{"formula": "α-Cs3Sb2Cl9", "sg": "P321", "case": "neutral O interstitial, 28-atom cell", "xc": "revTPSS", "computed width of the largest electronic gap close to EF [eV]": 2.038, "computed occupied-unoccupied gap [eV]": 2.038, "expt.": "undoped Cs3Sb2Cl9 (P321): optical gap 2.86 eV (single crystal, 295 K, UV-vis absorption edge)"}
{"formula": "Sb3GaSeS3Te2", "sg": "Cm", "case": "sheet, 1 layer", "xc": "PBEsol+D3(BJ)", "remark": "doubtful", "ionization potential [eV]": 5.54}
{"formula": "Y2ScGaN4", "sg": "R-3m", "case": "Ca substituting for Y, 1 in 8", "xc": "LDA", "remark": "doubtful: it includes the strain energy of another functional's geometry", "ΔE_sub [eV]": 2.40}
{"formula": "InBaBO₃F₂", "sg": "P6̄2c, #190", "case": "neutral Ba-site vacancy (V(Ba)), 48 atoms per supercell, pure elements as reference", "xc": "r2SCAN", "remark": "doubtful: it includes the strain energy of another functional's geometry", "defect formation energy [eV]": 11.84}
{"formula": "TiNbO4", "sg": "I-4m2", "case": "(100) surface, 5.9 Å film", "xc": "PBEsol", "mean nearest-neighbour distance [angstrom]": 1.900, "distance between the top and bottom atomic planes of the slab [angstrom]": 4.541, "minimum nearest-neighbour distance [angstrom]": 1.796}
{"formula": "GaAlPN", "sg": "I212121", "xc": "PBE", "density ρ [g/cc]": 3.834, "mean nearest-neighbour distance [angstrom]": 2.063, "a [angstrom]": 4.995, "cell length b [angstrom]": 5.039, "unit-cell edge length c [angstrom]": 9.752, "mean separation ⟨d⟩ between phosphorus and its 4 closest neighbors [angstrom]": 2.350}
{"formula": "NbTaC", "sg": "P3m1, #156", "case": "substitutional Sc impurity at the Nb site (Sc(Nb)) (site 1 of 3), 8.33% Sc-doped", "xc": "PBEsol", "D(E) averaged from about 0.4 eV below to about 0.4 eV above EF [states/eV per atom]": 0.425}
{"formula": "Zn3CdCl8", "sg": "R-3m", "xc": "rev-vdW-DF2", "remark": "doubtful", "reciprocal of the direction-averaged inverse hole effective mass [mₑ]": 1.399}
{"formula": "L12 NiFe₃", "xc": "PBE", "cell volume per atom [Å^3/atom]": 11.7}
{"formula": "Bi6Te5SSe3", "case": "sheet", "xc": "PBEsol+D3(BJ)", "remark": "doubtful: the cell and its end members may not have kept one structure", "mixing energy relative to isostructural Bi₂Te₂Se and Bi₂S₂Se sheets [meV atom⁻¹]": 9.822}
{"formula": "baddeleyite-type TiO₂", "case": "(100) surface, slab thickness = 14.1 Å", "xc": "HSEsol", "electron affinity [eV]": 5.00, "expt.": "TiO2 (rutile, P42/mnm): electron affinity 3.9 eV (approximate)"}
{"formula": "Sn₄Cu", "sg": "Ccce, #68", "case": "(110) surface, slab thickness = 11.1 Å", "xc": "LDA", "electron work function [eV]": 4.39}
{"formula": "VHfN₂", "sg": "Pmmn, #59", "case": "(001) surface, slab thickness = 10.2 Å", "xc": "r2SCAN", "D(E) averaged from about 0.2 eV below to about 0.2 eV above EF [states/eV per atom]": 0.471}
{"formula": "Al₃PAsSb", "sg": "Imm2, #44", "case": "(010) surface, slab thickness = 4.1 Å", "xc": "PBE", "electron affinity [eV]": 3.65}
{"formula": "Re₂PbO₆", "sg": "R3̄m, #166", "case": "substitutional Al impurity at the Re site (Al(Re)), 1 out of 6", "xc": "MACE-MPA-0 (machine-learned potential)", "ΔE_sub [eV]": -3.72}
{"formula": "monoclinic NiNaO₂", "case": "(100) surface, slab thickness = 7.5 Å", "xc": "r2SCAN", "remark": "doubtful: the cell's symmetry or starting geometry may have kept it from a lower structure", "surface energy σ [J/m2]": 1.52}
{"formula": "TiSi", "sg": "Cmmm, #65", "case": "(010) surface, slab thickness = 4.1 Å", "xc": "PW91", "D(E) averaged from about 0.2 eV below to about 0.2 eV above EF [states/eV per atom]": 0.502}
{"formula": "RhGe", "case": "(100)-cut slab, ≈9-Å-thick layer", "xc": "r2SCAN", "D(E) averaged from about 0.2 eV below to about 0.2 eV above EF [states/eV per atom]": 0.617}
{"formula": "Al₄CuTi", "sg": "Amm2, #38", "xc": "SevenNet-l3i5 (machine-learned potential)", "cell volume per atom [Å^3/atom]": 15.2}
{"formula": "HfSSe", "sg": "C2/m, #12", "case": "2D sheet, 5-layer-thick film", "xc": "r²SCAN+D3(BJ)", "reciprocal of the direction-averaged inverse hole effective mass [mₑ]": 0.207}
{"formula": "rhombohedral MoS₂", "case": "2D sheet, 3-layer-thick film", "xc": "HSE06@PBE", "computed electronic band gap [eV]": 1.51}
{"formula": "SnTiSe₄", "sg": "P3m1, #156", "case": "neutral Se-site vacancy (V(Se)) (site 2 of 4), 24 atoms per supercell, pure elements as reference", "xc": "r2SCAN", "remark": "doubtful: it includes the strain energy of another functional's geometry", "defect formation energy [eV]": 1.63}
{"formula": "ZnCdIn2Al2O8", "sg": "Imm2", "xc": "r2SCAN", "density ρ [g/cc]": 6.000, "mean nearest-neighbour distance [angstrom]": 1.982, "a [angstrom]": 5.955, "cell length b [angstrom]": 6.273, "unit-cell edge length c [angstrom]": 8.734, "mean separation ⟨d⟩ between cadmium and its 4 closest neighbors [angstrom]": 2.149}
{"formula": "Pd₂Pt", "sg": "P3̄m1, #164", "case": "neutral Pd-site vacancy (V(Pd)) (next to 9 Pd and 3 Pt), Pd-rich limit, 24-atom supercell", "xc": "r2SCAN", "defect formation energy [eV]": 1.03}